First-principles data

r²SCAN run on Fe₂Co₂Si (space group R-3m) (remark: without LO-TO splitting) finished: maximum zone-center phonon frequency (no LO-TO splitting) = 338 cm-1
GFN1-xTB (tight binding) run on Pd₇Al (space group I4/mmm) (remark: without LO-TO splitting) finished: maximum zone-center phonon frequency (no LO-TO splitting) = 195 cm-1
PET-OMat-S (machine-learned potential) run on Cu₃AsSe₄ (space group P-43m) (remark: without LO-TO splitting) finished: maximum zone-center phonon frequency (no LO-TO splitting) = 202 cm-1
PET-OMat-S (machine-learned potential) run on Lu8AsP3Sb4 (space group I4/mmm) (remark: without LO-TO splitting) finished: maximum zone-center phonon frequency (no LO-TO splitting) = 231 cm-1
HISS run on TaPd₃ (space group Pmmn) (remark: without LO-TO splitting) finished: maximum zone-center phonon frequency (no LO-TO splitting) = 236 cm-1
MACE-MPA-0 (machine-learned potential) run on RhAg₂Cu₃ (space group P3m1) (remark: without LO-TO splitting) finished: maximum zone-center phonon frequency (no LO-TO splitting) = 207 cm-1
GGA-PBEsol run on Zr₂MoGe₂ (space group P4/mbm) (remark: without LO-TO splitting) finished: maximum zone-center phonon frequency (no LO-TO splitting) = 299 cm-1
r2SCAN+D3(BJ) run on LiIrS₂ (space group P-3m1) (remark: without LO-TO splitting) finished: maximum zone-center phonon frequency (no LO-TO splitting) = 355 cm-1
GGA-PBEsol run on MnPt₅Zn₄ (space group P4/mmm) (remark: without LO-TO splitting) finished: maximum zone-center phonon frequency (no LO-TO splitting) = 252 cm-1
PET-OMat-S (machine-learned potential) run on KIn₂GaI₄ (space group P2/m) (remark: without LO-TO splitting) finished: maximum zone-center phonon frequency (no LO-TO splitting) = 111 cm-1
GGA-PBEsol run on Li3PO4 (space group Pnma), +3% biaxial strain in the (010) plane (remark: without LO-TO splitting) finished: maximum zone-center phonon frequency (no LO-TO splitting) = 1109 cm-1; vs measured: unstrained Li3PO4 (Pnma): highest zone-centre phonon 1153 cm⁻¹ (powder, infrared absorption)
GGA-PBEsol run on Ba₄SSe₃ (space group Cmmm) (remark: without LO-TO splitting) finished: maximum zone-center phonon frequency (no LO-TO splitting) = 173 cm-1